1. AuSbS<sub>2</sub> (R-3m): PBE atomic volume 21 Å3/atom
2. WMoO<sub>6</sub> (P4mm), biaxial ε<sub>∥</sub> = -1%, (001) plane: PET-OMAD-S (machine-learned potential) atomic volume 14 Å3/atom
3. alpha-CsPbCl<sub>3</sub>: r²SCAN atomic volume 37 Å3/atom; vs experiment: volume = 35.22 Å³/atom (diffraction)
4. Cu<sub>2</sub>Cd<sub>5</sub> (P6<sub>3</sub>/mmc), +0.75% uniaxial strain parallel to [0001]: SevenNet-l3i5 (machine-learned potential) atomic volume 19 Å3/atom
5. NaCu<sub>3</sub>O<sub>2</sub> (R-3m): PBEsol atomic volume 14 Å3/atom
6. TiW<sub>3</sub> (P2/m), -1.5% uniaxial strain parallel to [001]: PET-MAD-S 1.6 (machine-learned potential) atomic volume 16 Å3/atom
7. In<sub>5</sub>AlN<sub>6</sub> (R3): r²SCAN atomic volume 15 Å3/atom
8. MgZnO2 (Cm), +2% uniaxial strain along [100]: rigid-ion Morse (force field) atomic volume 12 Å3/atom
9. 2H-SnS2 (P-3m1): PBE+D3(BJ) atomic volume 23 Å3/atom
10. hexagonal MoP, biaxial ε<sub>∥</sub> = -0.8%, (0001) plane: PBE atomic volume 14 Å3/atom; vs experiment: unstrained MoP (P-6m2): volume = 14.35 Å³/atom (diffraction)
11. Mg2AsI (P3m1), -0.75% biaxial strain in the (10-10) plane: PBEsol atomic volume 26 Å3/atom
12. TiNbCl6 (Fm-3m), at 1 GPa: AM05 atomic volume 27 Å3/atom